Computed values

compound  symmetry  case  method  remark  result  measured
Pt2Cu3  P42/m, #84  substitutional Ga impurity at the Pt site, 1 in every 12 substituted  HSE06  -  substitution energy E_sub -1.08 eV  -
Ti4CuGa5  P4/m  (110) surface, 13.1 Å film  LDA  -  calculated band-gap energy 0.00 eV  -
Ba7Al13  P-3m1, #164  substitutional Ga impurity at the Al site (6-fold site), 1 in every 26 substituted  optPBE-vdW  -  DOS near EF (about ±0.4 eV) 0.473 states/eV per atom  -
(001) V4Rh surface  C2/m, #12  13.1 Å slab  HISS  -  vacuum work function 3.95 eV  -
ordered WTe0.75S1.25  Pm, #6  -  MS-PBEl  doubtful: it includes the strain energy of another functional's geometry  excess enthalpy over a mechanical mixture of Pmn21 WTe2 and Pmn21 WS2 -20.00 meV per atom  -
(11-20) ordered Cd0.4Hg0.6S0.4Te0.6 surface  R3m, #160  8.8 Å slab  PBEsol  -  ionization potential (IP) 5.23 eV  -
La2Pd2Ge  -  (100)-cut slab, ~11 Å thick, indexed on the ordered crystal's axes, outermost La replaced by Y  PBEsol  -  vacuum work function 3.35 eV  -
Ge2BiSb3Te8  Cm, #8  substitutional Sn impurity at the Sb site (site 2 of 3), 1 in every 9 substituted  r2SCAN+rVV10  -  unit-cell edge length a 7.383 Å; cell length b 4.256 Å; c lattice constant 27.94 Å; average distance from the dopant site to its 6 nearest neighbors 3.101 Å; volumetric strain based on volume per atom -0.698 %  -
alpha-PbO2-type germanium(IV) oxide  -  -  vdW-DF2  -  calculated largest Eg near the Fermi energy 0.666 eV; calculated gap between the highest occupied and lowest unoccupied levels 0.666 eV  GeO2 (rutile, P42/mnm): band gap 4.68 eV (10 K, optical absorption)
corundum-type diindium trisulfide  -  substitutional Ge impurity at the S site, 1 in every 18 substituted  HISS  -  calculated largest Eg near the Fermi energy 0.748 eV  undoped In2S3 (beta, tetragonal, I41/amd): band gap 2.0 eV (single crystal, optical absorption)
CaAu2AgAl2  P-3m1, #164  -  MACE-MPA-0 (machine-learned potential)  -  modulus of rigidity (Hill average) 30.79 GPa; Hill-averaged Young's modulus 79.75 GPa; elastic modulus C11 139.7 GPa; elastic modulus C12 60.42 GPa; elastic modulus C13 42.44 GPa; elastic modulus C33 65.88 GPa  -
(100) MgPt2Al surface  I4/mmm, #139  6.1 Å slab  vdW-DF3-opt2  doubtful: it includes the strain energy of another functional's geometry  γ_surf 1.62 J/m2  -
(11-20) MgYbGa4 surface  P-6m2, #187  8.7 Å slab  SevenNet-0 (machine-learned potential)  -  γ_surf 0.69 J/m2  -
Fe2NiTe2  Ibam, #72  -  BEEF-vdW  doubtful: it includes the strain energy of another functional's geometry  ΔHf -0.03 eV atom⁻¹  -
Sc2ZnO4  R3m  -  DD-RSH-CAM  -  calculated largest Eg near the Fermi energy 6.724 eV; calculated gap between the highest occupied and lowest unoccupied levels 6.724 eV  -
NbMo3S2Se6  P3m1, #156  -  rMS-RPBEl  -  DOS near EF (about ±0.4 eV) 0.232 states/eV per atom  -
GeBi2Se4  R3m  -  rev-vdW-DF2  -  V/N 27.2 Å^3/atom  -
PdSe6I2  P-1, #2  freestanding sheet, 2-layer  LDA  -  ionization potential (IP) 5.56 eV  -
(001) AuZn surface  P213, #198  5.0 Å slab  PBEsol  doubtful  DOS near EF (about ±0.2 eV) 0.431 states/eV per atom  -
Sr3BeN2O  P4/mmm  -  LDA  doubtful: it includes the strain energy of another functional's geometry  ΔHf -1.65 eV atom⁻¹  -
(110) iron difluoride surface  C2/m, #12  9.2 Å slab  PBEsol  not the ground state  γ_surf 0.28 J/m2  -
Pt2GaSi  P21/m, #11  neutral Ga self-interstitial, supercell size: 32 atoms  r2SCAN  -  greatest distance moved by any host atom 0.352 Å  -
ordered In2.5Ga0.5AlNP3  Cm, #8  -  PET-OMAD-S (machine-learned potential)  -  V/N 20.8 Å^3/atom  -
Zr4ZnN3  P63/mmc  Ni substituting for Zn, 1 in 6  MACE-MPA-0 (machine-learned potential)  -  substitution energy E_sub 0.29 eV  -
Fe4PtPd3  Cmmm, #65  neutral Pd on the Fe site, 32-atom cell, μi = μi(pure element)  PET-OMat-S (machine-learned potential)  -  formation enthalpy -0.04 eV  -
ordered V3W0.5Mo0.5  P4/mmm, #123  neutral vanadium vacancy (site 3 of 3), 32-atom cell, μi = μi(pure element)  LDA  doubtful: it includes the strain energy of another functional's geometry  formation enthalpy 3.40 eV  -
YAu3Ga2  C2/m  -  TM  -  DOS near EF (about ±0.4 eV) 0.352 states/eV per atom  -
Nb2Ti3C5  C2/m  neutral H interstitial, 30-atom cell, from the pure elements  PET-MAD-S 1.6 (machine-learned potential)  -  formation enthalpy 0.97 eV  -
(111) antifluorite magnesium methanide surface  -  15.7 Å slab  HSE06  -  average distance from each atom to its closest neighbor 2.343 Å; distance between the top and bottom atomic planes of the slab 14.08 Å; minimum interatomic distance 2.339 Å  -
Mg6ZnGa  Fmmm, #69  substitutional Sn impurity at the Mg site (next to 2 Ga, 8 Mg and 2 Zn), 1 in every 24 substituted  r2SCAN  -  DOS near EF (about ±0.4 eV) 0.362 states/eV per atom  -
Mg2ZnGa9  P4/mmm  Al substituting for Ga (site 3 of 4), 1 in 18  r2SCAN+D3(BJ)-ATM  doubtful: it includes the strain energy of another functional's geometry  substitution energy E_sub 0.10 eV  -
(010) SrCa5S6 surface  C2/m, #12  12.1 Å slab  HSE06  -  calculated minimum direct band gap 3.199 eV  -